When gaseous HCl (name: hydrogen chloride) is calculated with B2GP-PLYP-D3(BJ)//ωB97X-D3(BJ) (remark: not checked against measurements; the ion is at best metastable), the EA (adiabatic, anion made up of loosely associated fragments) is -0.60 eV and the vertical detachment energy of the anion (weakly bound fragments) is 2.25 eV.
We ran r2SCAN-D4//ωB97X-D3(BJ) on the gas-phase dissociation SiH3(SiMe3) → SiH3 + SiMe3 (remark: not checked against measurements) and found that its bond dissociation energy D_0 is 3.10 eV.
When a Zn atom (bonded to 4 O; 3.71 Å from the defect) at interstitial H (charge -1; as a hydroxyl; nearest metals Zn at 2.3 Å, Ga at 2.5 Å, Ga at 2.5 Å, Zn at 2.6 Å and Zn at 2.8 Å) in amorphous indium gallium zinc oxide with an atomic ratio of In:Ga:Zn = 2:1:2 is calculated with r2SCAN meta-GGA (remark: such values missed their lab check; a learned potential made the glass; metals trap two of the electrons, and in HSE06 such forms are almost never as stable as charge +1), the ⁶⁷Zn NMR quadrupolar coupling parameter C_Q is 11.2 MHz and the EFG asymmetry parameter η is 0.83.
When a tetragonal PbTiO3(001) thin film (space group P4mm) with platinum (001) top and bottom electrodes shorted together (25 cation planes thick, ending in PbO, fcc Pt strained to fit the film, abrupt single-domain model) is calculated with PBEsol on r2SCAN+rVV10 geometries (remark: the same calculation in r2SCAN+rVV10 missed its lab check; includes any change in the interface's bonding), the n-type Schottky barrier for P away from the electrode relative to P toward it is 0.31 eV.
When an inhibitor layer of acetone (bound by acetone → C3H5O* + ½ H2) on bare ruthenium(0001) (1.57 nm² cell, 0.6 molecules per nm²) is calculated with r2SCAN+rVV10, the fractional coverage based on van der Waals radii is 0.16, the largest opening diameter is 9.8 angstrom and the mean height of the topmost atoms of the molecules above the surface is 4.1 angstrom.
We ran PBE0-D3(BJ) on gaseous YI and found that its E(triplet) − E(singlet) is 28.2 kJ/mol.
When an O atom (bonded to 3 In; 3.49 Å from the defect) at an O vacancy (charge +2; the missing O was bonded to 3 In and 1 Zn; nearest metals Zn at 2.5 Å, In at 2.6 Å, In at 2.7 Å, In at 2.7 Å and In at 3.0 Å) in amorphous In-Zn oxide (In:Zn = 5:1) is calculated with r2SCAN meta-GGA (remark: not checked against measurements; a learned potential made the glass; without the cell's charged background, about 0.2 eV higher per unit of positive charge; with the core hole its sign may differ), the O 1s binding energy shift in the initial-state approximation, relative to the O mean in the pristine film is 0.53 eV and the O 1s binding energy shift in the initial-state approximation, relative to the same atom without the defect is 0.18 eV.
We ran PBEsol + defect scattering theory on a H(i) center in Cu [#225] and found that its Δρ0/c in the dilute limit is 1.23 μΩ cm per at.%.
We ran r2SCAN+rVV10//rev-vdW-DF2 on the reaction SiHF3* → SiHF2* + F* on Si-terminated NbSi2(10-12) (remark: not checked against measurements) and found that its reaction energy with each species adsorbed separately is -0.32 eV.
We ran optB88-vdW//rev-vdW-DF2 on the reaction HCOOH* + O* → HCOO* + OH* on Mo(111) (remark: not checked against measurements) and found that its reaction energy with each species adsorbed separately is -0.50 eV.
When O(C)–Ge(C) in C [#227] (in its lowest form at each charge) is calculated with DD-r2SCAN, the relaxation volume in charge state +1 with the Fermi level at the valence band maximum is 12.8 Å^3, the relaxation volume of the defect with charge +1, electron chemical potential at the CBM is 13.7 Å^3, the lower bound over defect orientations of the formation energy change per unit tensile biaxial strain in the (001) plane, charge +1, Fermi level at VBM is -727 meV/%, the biaxial strain coefficient of the defect formation energy ((001) plane, tensile positive), highest value over all orientations, charge state +1, Fermi energy at the valence-band edge is -561 meV/%, the strain derivative of the defect formation energy for uniaxial stress along [110] (tensile strain positive), charge state +1, EF at the VBM, minimum over defect orientations is -465 meV/% and the maximum strain derivative of the defect formation energy over orientations, uniaxial tension along [110], charge state +1, Fermi level at the VBM is -254 meV/%.
When the gas-phase reaction [InH2Et]2 → 2 InH2Et is calculated with a collision-limit estimate on r2SCAN-D4//PBE0-D3(BJ) (remark: not checked against measurements), the upper-bound log10 k(p→∞) at 200 °C, with k in s⁻¹ is 7.4, the upper-bound log10 k(p→∞) at 300 °C, with k in s⁻¹ is 9.6 and the upper-bound log10 k(p→∞) at 400 °C, with k in s⁻¹ is 11.1.
When tricarbonyl(trimethylenemethane)ruthenium adsorbed on a full inhibitor layer of acetylacetone (enol) (bound by Hacac + OH* → C5H7O2* + H2O; 3.0 per nm²) on hydroxylated m-ZrO2(-111), bridging OH coverage 4.5 nm⁻² (1.33 nm² cell) is calculated with optB88-vdW//r2SCAN+rVV10 (remark: not checked against measurements), the molecular ΔE_ads (negative for binding) is -0.62 eV.
We ran RPBE at r2SCAN's lattice on Mg(Si)–C(O) in α-quartz SiO2 (charge +1, C1 symmetry) and found that its length of the shortest C–O bond at the defect center in a supercell of 72 lattice sites with single-k-point sampling is 1.360 angstrom.
When interstitial Ar in MgO [Fm-3m] is calculated with r2SCAN with HSE06 band edges (remark: the carriers may be the host's own; a lower state may be missing), the lowest stable net charge is 0.00 e.
We ran r2SCAN meta-GGA on a Ga atom (bonded to 4 O at 1.81 to 1.86 Å) (the lower in coupling of 2 such) in amorphous InGaZnO4 of low density (5.24 g/cm³) (defect-free, quenched sample 8) (remark: such values missed their lab check; a learned potential made the glass) and found that its ⁷¹Ga quadrupole coupling C_Q (eQV_zz/h) is -7.0 MHz and its EFG asymmetry parameter η is 0.61.
We ran r2SCAN ΔSCF on r2SCAN+rVV10 geometries on a Zr atom (bonded to 4 N, and to O of the surface) of intact adsorbed Zr(NMe2)4 on hydroxylated α-Al2O3(0001) slab carrying 15.3 bridging OH groups per square nanometer of surface (coverage 0.73 per nm²) (remark: not checked against measurements; less sure for a transition metal in a compound) and found that its core-level Zr 3d5/2 binding-energy shift (relative to Zr bonded to 4 N in gaseous Zr(NMe2)4) is -0.42 eV, its initial-state part of the Zr 3d5/2 shift (relative to Zr bonded to 4 N in gaseous Zr(NMe2)4) is 0.38 eV and its final-state (screening) part of the Zr 3d5/2 shift (relative to Zr bonded to 4 N in gaseous Zr(NMe2)4) is -0.80 eV.
We ran rev-vdW-DF2 on SiBr2I(ads) → SiBrI(ads) + Br(ads) on Si-terminated Mo3Si(110) (remark: not checked against measurements) and found that its reaction energy with each species adsorbed separately is 0.08 eV.
When gaseous Ru(chd)(CO) (name: carbonyl(1,3-cyclohexadiene)ruthenium) is calculated with r2SCAN-D4//ωB97X-D3(BJ) (remark: not checked against measurements), the vertical IP is 7.33 eV, the adiabatic IE is 6.75 eV, the EA_vert is 0.59 eV, the adiabatic electron affinity is 0.88 eV and the E(neutral) − E(anion) at the anion's equilibrium geometry is 0.94 eV.
We ran DD-RSH-CAM on a Ti(Si) center in Si2ON2 [#36] (remark: this charge state isn't settled) and found that its r_min(Ti–O), charge state q = +1 is 1.81 angstrom, its Δr(Ti) from the lattice site, q = +1 is 0.12 angstrom, its r_min(Ti–O), charge state q = 0 is 1.77 angstrom, its Δr(Ti) from the lattice site, q = 0 is 0.09 angstrom, its r_min(Ti–O), charge state q = -1 is 1.82 angstrom and its Δr(Ti) from the lattice site, q = -1 is 0.20 angstrom.
When a Zn atom (bonded to 5 O; to 4 O without the defect; 3.16 Å from the defect) at an O vacancy holding one H (charge -1; as H on metal; the missing O was bonded to 2 In and 2 Zn; nearest metals Zn at 1.9 Å, In at 1.9 Å, Zn at 2.3 Å, In at 2.6 Å and Zn at 3.7 Å) in amorphous indium gallium zinc oxide with an atomic ratio of In:Ga:Zn = 2:1:3 is calculated with HSE06 on r2SCAN geometries (remark: such values missed their lab check; a learned potential made the glass; it may ionize in a larger cell; metals trap two of the electrons, and in HSE06 such forms are almost never as stable as charge +1), the ⁶⁷Zn NMR quadrupolar coupling parameter C_Q is -18.8 MHz.
We ran RPBE on a threefold-coordinated Ga atom with one dangling bond and three N neighbours, near the interface between Si3N4 and the polar faces of GaN (0.6 Å into the GaN from interface 1, the Ga face, (0001), of GaN against Si3N4, total charge 0, reaction: Ga• + H2 → Ga-H + H) (remark: one path at one site in one model; the released atom ends up bonded, not free; the H2 is bound to the site; not checked against measurements) and found that its forward activation energy is 0.70 eV, its Ea,rev is 1.31 eV and its ΔE_rxn is -0.61 eV.
We ran ωB97M-V without VV10//ωB97X-D3(BJ) on gaseous RhCp(NCMe) (name: (acetonitrile)(cyclopentadienyl)rhodium) and found that its permanent dipole moment is 6.72 D.
We ran r2SCAN meta-GGA on a Si dangling bond (backed by three Si, a model of the Pb1 centre) near the interface of Si4O5N2/Si(001) interface (1.0 Å into the Si from interface 2, total charge +1, reaction: Si-H → bare Si + H in a nearby bond) (remark: one path at one site in one model; the products have a lower arrangement; the same calculation in HSE06 missed its lab check) and found that its energy of the final state relative to the neutral passivated site alone and a hole at the valence edge of Si is 1.99 eV.
We ran DFT (PBEsol) on ZrO2:Cd (Pca2₁, 3.12% cation-site substitution, 1.56% of O sites vacant for charge balance) (stress-free, one quasi-random Zr31CdO63 cell, uniform polarization reversal through the tetragonal structure) (remark: the same calculation in r2SCAN+rVV10 missed its lab check; real films switch at far lower fields) and found that its Ec,int from the path's maximum slope, forward direction is 8.6 MV/cm and its backward intrinsic coercive field (maximum-slope estimate from the switching path) is 6.9 MV/cm.
When the gas-phase dissociative ionization e⁻ + Mo(iPrCp)2H2 → Mo(iPrCp)H2⁺ (rearranged) + iPrCp + 2 e⁻ is calculated with B2GP-PLYP-D3(BJ)//ωB97X-D3(BJ) (remark: not checked against measurements), the thermochemical reaction threshold ΔE(0 K) is 11.82 eV.
We ran harmonic transition-state theory on r2SCAN+rVV10//rev-vdW-DF2 on CoH(PF3)3* → CoH(PF3)2* + PF3* on Co/Si-terminated CoSi(100) (remark: the same calculation in rev-vdW-DF2 missed its lab check on barriers; the energy of spin polarization is rev-vdW-DF2's; the slab's lower magnetic state isn't used) and found that its log10 of the forward rate constant in s⁻¹ at 200 °C is 8.4, its log10 of the forward rate constant in s⁻¹ at 300 °C is 9.1 and its log10 of the forward rate constant in s⁻¹ at 400 °C is 9.7.
When an ordered monolayer of the phosphonic acid C6H7O3P (R-PO(OH)2 → RPO3H* + ½ H2, R = phenyl) on clean TiN(100) surface (3.2 molecules per nm², 2 per cell) is calculated with rev-vdW-DF2 (remark: this kind of calculation missed its lab check; such changes were mostly too negative), the work function change upon coating is -0.26 eV.
When Nb2N [#162] is calculated with r2SCAN meta-GGA, the ΔEf is -1.06 eV/atom. In experiments on it, the formation enthalpy is -255.6 kJ/mol, or -0.8832 eV/atom (298.15 K, combustion bomb calorimetry).
When tetragonal (P42/nmc) ZrO2 with Sr on 3.12% of the cation sites and compensating vacancies on 1.56% of the O sites (stress-free, one quasi-random Zr31SrO63 cell) is calculated with r2SCAN+rVV10 (remark: this method missed its lab check), the E − E_Pca2_1 is 18.5 meV per formula unit.
We ran ωB97M-V//ωB97X-D3(BJ) on the gas-phase dissociative ionization e⁻ + SeMe(iPr) → Se(iPr)⁺ + CH3 + 2 e⁻ (remark: not checked against measurements) and found that its thermochemical reaction threshold ΔE(0 K) is 11.16 eV.
When aqueous-phase Si–N bond breaking by H2SO4 in silicon nitride modeled by the Si(NH2)2F-NHSiH3 cluster (3 further explicit waters, etchant at 1 mol/L, its parts already together, associative path) is calculated with ωB97M-V/SMD//B3LYP-D4 (remark: this method missed its lab check), the electronic energy of the third intermediate (an adduct) with respect to the isolated reactants is -165.4 kJ/mol, the electronic energy of the fourth transition state relative to the separated reactants (Si-O forms) is -144.9 kJ/mol, the electronic energy of INT4 (adduct) relative to the separated reactants is -151.1 kJ/mol, the electronic energy of the fifth transition state relative to the separated reactants (H transfer) is -150.9 kJ/mol, the electronic energy of the fifth intermediate (adduct) relative to the separated reactants is -171.3 kJ/mol and the electronic energy of the sixth transition state relative to the separated reactants (3 H transfers) is -144.0 kJ/mol.